Simulation summary

SevenNet-0+D3(BJ) (machine-learned potential) predicts that BC2N (Pmm2) (under biaxial strain of -0.75% in the (100) plane) has a volume per atom of 5.8 Å^3/atom.
GGA-PBE gives ordered BaZr0.5Ti0.5O3 (P4mm) a calculated VBM–CBM gap of 2.32 eV. Experimentally, BaZr0.5Ti0.5O3 (alloy, Pm-3m) has a band gap of 3.3 eV (diffuse reflectance).
rSCAN predicts that Nb2W2Se5Te3 (P3m1) has a density of electronic states g(E) within roughly 0.4 eV on either side of the Fermi level of 0.411 states/eV per atom.
CHGNet 0.3.0 (machine-learned potential) predicts that GaGeLi (P63mc) (under biaxial strain of +1% in the (0001) plane) has a volume per atom of 18.5 Å^3/atom. Measurements on unstrained GaGeLi (P63mc) find a volume of 17.07 Å³/atom (diffraction).
DFT-LDA predicts that ordered Cd0.5Zn0.5Te (P3m1) has a C33 of 94.00 GPa, a C44 of 15.97 GPa, a Hill-averaged Poisson ratio of 0.327, a longitudinal sound velocity vl (polycrystalline) of 3.541 km s⁻¹, a transverse elastic wave velocity in the polycrystal of 1.795 km s⁻¹ and a Debye temperature from elastic constants of 192.0 K.
DFT-LDA predicts that CuO4Sn3 (P4mm) (under biaxial strain of +2% in the (001) plane) has a density of electronic states g(E) within roughly 0.2 eV on either side of the Fermi level of 0.236 states/eV per atom.
PET-OMAD-S (machine-learned potential) predicts that ordered NbAs0.5P0.5 (Imm2) (under biaxial strain of +2% in the (001) plane) has a volume per atom of 16.7 Å^3/atom.
r2SCAN meta-GGA predicts that ordered Ge0.5Si0.5O2 (P-6m2) (remark: doubtful: it includes the strain energy of another functional's geometry) has an E_form of -2.34 eV atom⁻¹.
vdW-DF predicts that TaNb (P21/m) has a density of electronic states g(E) within roughly 0.2 eV on either side of the Fermi level of 1.458 states/eV per atom and an average Fermi velocity of 3.967 10⁵ m/s.
HSE06 hybrid DFT predicts that K2SnCl6 (Fm-3m) (at 1 GPa) has a calculated direct band gap of 3.642 eV.
PET-OMat-S (machine-learned potential) gives FeSi-type CoSi (-1% [001] uniaxial strain) a volume per atom of 10.8 Å^3/atom.
GGA-PBE gives As6Re2V (P2/m) a cell length a of 5.633 Å, a unit-cell edge length b of 2.984 Å, a cell parameter along the c axis of 19.27 Å and an angle between the a and c axes of the conventional cell of 90.30 degrees.
PBE+U gives Fe2ILiO6 (P-31m) an E_form of -1.31 eV atom⁻¹.
HSE06 hybrid DFT predicts that Br6Cs2LiSb (Amm2) has a calculated direct band gap of 0.932 eV.
mBJ predicts that CdSSeSn (Pmm2) has an electron band mass of 0.54 mₑ.
PET-MAD-S 1.6 (machine-learned potential) gives Ba2F3N3Sn2 (Cm) (remark: without LO-TO splitting) a highest phonon wavenumber at q = 0 (without LO–TO splitting) of 715 cm-1.
GGA-PBEsol predicts that CuPb2Zr (P4/nmm) has a cell length a of 4.311 Å, a cell parameter along the c axis of 9.102 Å, a calculated density of 11.18 g/cm^3, a mean nearest-neighbor separation of 2.863 Å, a shortest center-to-vertex distance in the Zr coordination polyhedron of 3.016 Å and a longest center-to-vertex distance in the Zr coordination polyhedron of 3.257 Å.
PBE+U gives Ca3FeO6Sc (R-3c) a volume per atom of 12.5 Å^3/atom.
optB88-vdW gives MnPt (P4/mmm) (under biaxial strain of -0.5% in the (110) plane) (remark: not the ground state) a density of electronic states g(E) within roughly 0.2 eV on either side of the Fermi level of 0.511 states/eV per atom, an average Fermi velocity of 5.239 10⁵ m/s, a spin polarization around the Fermi energy of -34.29 %, a largest on-site spin moment of 3.786 Bohr magnetons, an energy relative to the unstrained structure of 0.590 meV per atom and an avg. in-plane stress (+ = tension) of -1.293 GPa. Experiment gives unstrained MnPt (P4/mmm) an ordered moment of 4.3 μB (powder, for Mn, 295 K, neutron diffraction).
GGA-PBE predicts that BaSrTi2O6 (Fm-3m) (+0.75% uniaxial strain along [111]) has a calculated VBM–CBM gap of 1.80 eV. In experiments on Ba0.5Sr0.5TiO3 (alloy, Pm-3m), the optical gap is 3.2 eV (film, spin-coated at 8000 rpm on Si, annealed at 850 C, Tauc plot from reflectance).
r2SCAN meta-GGA predicts that PbSeTeZn (R3m) has an E_form of -0.49 eV atom⁻¹.
PET-OMat-S (machine-learned potential) gives Na3CaYSe4 (P-43m) a lowest optical phonon frequency at Γ (imaginary shown as negative) of 43.17 cm-1.
DFT-LDA gives Cl7Ga4 (R-3m) (remark: doubtful: it includes the strain energy of another functional's geometry) an E_form of -1.05 eV atom⁻¹.
GGA-PBEsol predicts that IrPtGeSi (P21/m) has a volume per atom of 15.2 Å^3/atom.
GGA-PBEsol gives Pb3SnZr2O9 (Cmmm) (at 12 GPa) a calculated VBM–CBM gap of 2.52 eV.
r2SCAN meta-GGA gives La2PbHfO6 (R-3) (at 6 GPa) a cell length a of 6.109 Å, a cell parameter along the c axis of 14.17 Å, a calculated density of 8.259 g/cm^3, a mean nearest-neighbor separation of 2.156 Å, a shortest center-to-vertex distance in the O coordination polyhedron of 2.065 Å and a longest center-to-vertex distance in the O coordination polyhedron of 2.065 Å.
GGA-PBE gives BaSnP2O8 (C2/m) (-4.5% uniaxial strain along [010]) an energy relative to the unstrained structure of 14.25 meV per atom and a uniaxial normal stress (compression negative) of -6.765 GPa.
PBEsol+U gives BiLaO6Sc2 (R32) a direction-averaged hole mass mh (harmonic mean) of 3.836 mₑ.
GGA-PBE predicts that C3Ta2Ti (P-3m1) has a density of electronic states g(E) within roughly 0.2 eV on either side of the Fermi level of 0.312 states/eV per atom, a Drude ħω_p (rms average over x, y and z) of 6.554 eV, an intraband plasma frequency ωp (E ∥ ab) of 6.508 eV, a Drude plasma frequency for light polarized along c of 6.646 eV, an orientation-averaged ρλ product of 8.857 10⁻¹⁶ Ω m² and an in-plane ρ0 × λ (⊥ c) of 8.944 10⁻¹⁶ Ω m².
GGA-PBE predicts that Ag2CuIn (P3m1) (at 2 GPa) has a density of electronic states g(E) within roughly 0.4 eV on either side of the Fermi level of 0.294 states/eV per atom.
GGA-PBEsol gives GaTh (Pm-3m) a density of electronic states g(E) within roughly 0.2 eV on either side of the Fermi level of 1.267 states/eV per atom, an average Fermi velocity of 4.416 10⁵ m/s and an energy relative to the Pnma phase of 172.4 meV per atom.
PET-MAD-S 1.6 (machine-learned potential) gives GeTlZn (P63mc) a bulk modulus B of 43 GPa.